Compound  Symmetry  Case  Theory  Remark  Result  experiment
AlB2-type B2Zr  P6/mmm  -1% biaxial strain parallel to (10-10)  MACE-MPA-0 (machine-learned potential)  without LO-TO splitting  highest optical phonon frequency at Γ 739 1/cm  -
zinc-blende AlAs  -  -  r²SCAN  -  lattice parameter a 5.678 Å; mass density 3.698 g/cm3; mean nearest-neighbor separation 2.459 Å; minimum distance from Al to any other atom 2.459 Å  a = 5.66 Å (cubic, single crystal, 300 K), density = 3.7 g/cm³ (zincblende, 298 K)
ZrGaAl  P4/nmm  -  MACE-MPA-0 (machine-learned potential)  -  elastic stiffness c44 43.15 GPa; Poisson's ratio from the Hill-averaged bulk and shear moduli 0.252; polycrystalline P-wave velocity 5.721 km/s; transverse sound velocity vt of the polycrystalline aggregate 3.296 km/s; Debye characteristic temperature from elastic data 416.5 K  -
Al2AuCuTe4  I-42m  -  r2SCAN+SOC  -  electron effective mass m* 0.11 m₀  -
TaNb3Ni2  Amm2  -0.8% biaxial strain in the (100) plane  GGA-PBEsol  without LO-TO splitting  highest optical phonon frequency at Γ 259 1/cm  -
CHf3N3Ta  Immm  -  LDA  -  electronic density of states near the Fermi level (within about 0.2 eV) 0.285 states/eV per atom  -
Sr2CaWO6  C2/m  -  GGA-PBEsol  -  mean electronic dielectric constant ε∞ 4.375; long-wavelength index of refraction (isotropic average) 2.092  -
Ir7Zr  Fm-3m  -  MACE-MPA-0 (machine-learned potential)  -  min. optical phonon freq. at Γ (imag. as negative) 72.70 1/cm  -
CMoNRu  Amm2  -  PET-OMat-S (machine-learned potential)  -  average volume per atom 10.2 Å³/atom  -
Ga2In2SSe2Te  Pm  -  r2SCAN+rVV10  doubtful: it includes the strain energy of another functional's geometry  energy of mixing ΔE_mix (reference states: In2Ga2SSe3 and In2Ga2STe3, both in space group Pm) 8.185 meV atom⁻¹  -
Al7As5InSb3  R3m  -  r²SCAN  -  calculated Eg 0.97 eV  -
MgS  R3m  -  r²SCAN  -  min. optical phonon freq. at Γ (imag. as negative) 66.51 1/cm; mean electronic dielectric constant ε∞ 3.759; long-wavelength index of refraction (isotropic average) 1.939; birefringence n∥ − n⊥ relative to the optic axis 0.011  MgS (halite structure, Fm-3m): refractive index = 2.27 (at 589 nm); MgS (rock-salt, Fm-3m): electronic permittivity = 5.11
V2N  Pnnm  -  HSEsol  -  calculated Eg 0.00 eV  -
AlBiF6  R-3  -  PET-MAD-S 1.6 (machine-learned potential)  doubtful: it relaxed to a cell whose proportions differ from the given one's by over 8%  bulk modulus B 21 GPa  -
Cd3MgSSeTe2  Pm  -  r²SCAN  -  lattice parameter a 7.643 Å; cell length b 4.425 Å; c 7.643 Å; mass density 4.954 g/cm3; mean nearest-neighbor separation 2.620 Å; lattice angle β of the conventional cell 109.3 degrees  -
ordered Si0.5Ge0.375Sn0.125  P3m1  -  MACE-MPA-0 (machine-learned potential)  -  average volume per atom 23.3 Å³/atom  -
AlZr2  I4/mcm  -  r²SCAN  -  ρλ along the c-axis 9.630 10⁻¹⁶ Ω m²  -
LiTeO3F  C2/m  -  HSE06+D3(BJ)  -  calculated Eg 4.36 eV  -
AlO2SY  P4mm  with the lattice vectors of BiAlO2S  MACE-MPA-0 (machine-learned potential)  -  min. optical phonon freq. at Γ (imag. as negative) 189.3 1/cm  -
K2ThBr6  P-31m  -  rVV10  -  calculated Eg 3.79 eV  -
BiBrS  P21/m  +1.6% biaxial strain in (100), no Poisson relaxation  r2SCAN+D4+SOC  -  calculated minimum direct energy gap 1.395 eV  BiBrS (Pnma): smallest direct gap = 2.03 eV (film, photothermal deflection spectroscopy)
CrN6Ti3V2  C2/m  -  SevenNet-0 (machine-learned potential)  -  ω_max(Γ) of the simulation cell 540.4 1/cm; energy of mixing ΔE_mix (reference states: TiCrN2 and TiVN2, both in space group R-3m) 7.098 meV atom⁻¹  -
CaHfNa2Te4  P2/m  at 4 GPa  GGA-PBEsol  doubtful: differences from other cells or methods may come from unequal k-meshes, smearings or other settings  min. optical phonon freq. at Γ (imag. as negative) 46.02 1/cm  -
InS  C2/m  -  HSE06+D3(BJ)  -  calculated Eg 1.62 eV  InS (β, orthorhombic, Pnnm): band gap = 2.07 eV (indirect)
As2BaTi  P63/mmc  +1.2% biaxial strain parallel to (0001)  GGA-PBEsol  -  average volume per atom 23.9 Å³/atom  -
Al2GaIn5O12  P1  -  GGA-PBEsol  -  static dielectric constant 12.2  -
Au2BaS2Se2Sn  C2  -  GGA-PBEsol  -  min. optical phonon freq. at Γ (imag. as negative) 34.06 1/cm  -
Cs2AsOF5  I4mm  -  MACE-MPA-0 (machine-learned potential)  -  min. optical phonon freq. at Γ (imag. as negative) 46.32 1/cm  -
ScTlGeF6  P312  -  LDA  -  formation energy per atom -2.93 eV atom⁻¹  -
F6HfRbTl  P312  -  GGA-PBEsol  -  bulk modulus B 16 GPa  -
AlNbO6Sr2  I4/m  -  GGA-PBEsol  -  lattice parameter a 5.491 Å; c 7.773 Å; mass density 5.542 g/cm3; mean nearest-neighbor separation 2.073 Å  -
CsF4KO2W  Cm  +3% biaxial strain parallel to (001)  r²SCAN  without LO-TO splitting  highest optical phonon frequency at Γ 886 1/cm  -